Calculated properties

## NaLiNi(PO4)F in P21/c, at 300 K
r2SCAN+U results
median free path (heat carriers): 16 nm
median speed (heat carriers): 3.3 km/s
median lifetime (heat carriers): 4.4 ps

## KEuPdO3 in C2/m
r²SCAN results
volume: 15.2 Å³ per atom
experimental value: volume = 15.13 Å³/atom (294 K, diffraction)

## HfO2 in Pca21
r²SCAN results
highest phonon frequency: 789 cm-1
highest longitudinal phonon frequency at gamma: 789 cm-1
mean phonon frequency: 367 cm-1
Debye temperature of the mean phonon frequency: 705 K
widest phonon gap: 0 cm-1
zero point energy: 68.3 meV/atom
experimental value: HfO2 (P21/c): Debye temperature = 484 K (polycrystal, from elastic constants, from sonic-resonance elastic moduli)

## orthorhombic TlCu2TaS4 in #40, hole transport
HSE06+SOC results
highest power factor over relaxation time (300 K): 13 ×10¹⁰ W/(m K² s)
highest power factor over relaxation time (600 K): 27 ×10¹⁰ W/(m K² s)
highest power factor over relaxation time (900 K): 36 ×10¹⁰ W/(m K² s)